Crystal, Symmetry, Case, Method, Remark, Highest Γ-point phonon frequency [1/cm], experiment
wurtzite zinc monosulfide, "P6_3mc, no. 186", -, PBEsol, without LO-TO splitting, 336, ZnS (F-43m): highest zone-centre phonon = 277 cm⁻¹ (Raman scattering at room temperature)
intermetallic NiCo2CuAl2, "P-4m2, no. 115", -, PET-OMat-S (machine-learned potential), without LO-TO splitting, 398, -
Hf2SnSiO8, "I-4m2, no. 119", -, PBE, without LO-TO splitting, 915, -
In2GaSb3, I-4m2, -, PBE+D3(BJ), without LO-TO splitting, 187, -
VHfCN, "P4/mmm, no. 123", -, PBEsol, without LO-TO splitting, 650, -
TiBiFe2O6, R3, -, PET-OMat-S (machine-learned potential), without LO-TO splitting, 610, -
cubic PbTiO3, Pm-3m, started as Pmmm, PBEsol, without LO-TO splitting, 487, "PbTiO3 (tetragonal, P4mm): highest zone-centre phonon = 794 cm⁻¹ (single crystal, A1(LO3) mode, Raman)"
GaB3P4, P-43m, -, PBE+D3(BJ), without LO-TO splitting, 711, -
Cd2SeTe, "R3m, no. 160", biaxially strained by +2% in the (0001) plane, Stillinger-Weber (force field), without LO-TO splitting, 235, -
molybdenum(IV) telluride, -, "2D sheet, +1.2% uniaxial strain along the shortest lattice vector", Stillinger-Weber (force field), without LO-TO splitting, 331, -
tungsten molybdenum carbide (W3MoC4), "Amm2, no. 38", -, MACE-MPA-0 (machine-learned potential), without LO-TO splitting, 637, -
calcium strontium tin oxide (CaSrSn2O6), "P4/mmm, no. 123", at 8 gigapascals, PBEsol, without LO-TO splitting, 871, -